First-principles data

When the (010) surface of AgAlSSe (Cc) (4.1 Å film) is calculated with r2SCAN meta-GGA, the ionization potential (IP) is 6.34 eV. We ran DFT (PBEsol) on the (10-10) surface plane of WTiN2 (P-3m1) (thickness t = 7.3 Å) and found that its N(E) within ~0.2 eV of E_F is 0.522 states/eV per atom. When matlockite-type BaFI (P4/nmm) is calculated with HSE06@PBE, the calculated widest band gap in the vicinity of the Fermi level is 5.024 eV and the calculated HOMO-LUMO energy gap ΔE_HL is 5.024 eV. When the (110) surface of In (I4/mmm) (9.7 Å film) is calculated with DFT (PBE), the electron work function is 3.93 eV. As measured, In (I4/mmm) has a work function of 4.12 eV. We ran AM05 on neutral interstitial Hf in GeHf5N8 (Pm) (28 atoms per supercell) and found that its calculated widest band gap in the vicinity of the Fermi level is 1.359 eV and its calculated HOMO-LUMO energy gap ΔE_HL is 0.000 eV. When a (100) film of SnBi (about 9 Å thick, with Ge for the outermost Sn) is calculated with DFT (PBE) (remark: doubtful), the N(E) within ~0.2 eV of E_F is 0.490 states/eV per atom. We ran PET-OMat-S (machine-learned potential) on the (001) surface plane of ZrTi4N5 (I4/m) (thickness t = 8.6 Å) and found that its specific surface energy is 1.05 J/m^2. We ran PBE+D3(BJ) on Cl substituting for S (next to 3 Nb) in NbWS4 (P-6m2) (1 in 16) and found that its N(E) within ~0.4 eV of E_F is 0.278 states/eV per atom. We ran DFT (PBEsol) on the (11-20) surface plane of Zn2SSe (P3m1) (thickness t = 7.8 Å) and found that its calculated band gap E_g is 2.42 eV. When the (10-10) surface plane of iron selenide (P63/mmc) (thickness t = 12.9 Å) is calculated with DFT (PBEsol), the average nearest-neighbor distance is 2.449 Å, the height difference between the highest and lowest nuclei in the film is 11.88 Å and the smallest interatomic separation is 2.400 Å. When Hf4AlGa (I422) is calculated with SevenNet-l3i5 (machine-learned potential), the mixing enthalpy with respect to I4/mcm Hf2Ga and I4/mcm Hf2Al is -8.028 meV/atom. When a free-standing 2D crystal of manganese phosphorus triselenide (R-3) (2-layer-thick film) is calculated with DFT-LDA (remark: not the ground state), the N(E) within ~0.2 eV of E_F is 0.412 states/eV per atom, the spin polarisation near the Fermi level is 45.70 % and the largest atomic spin magnetic moment is 4.220 μ_B.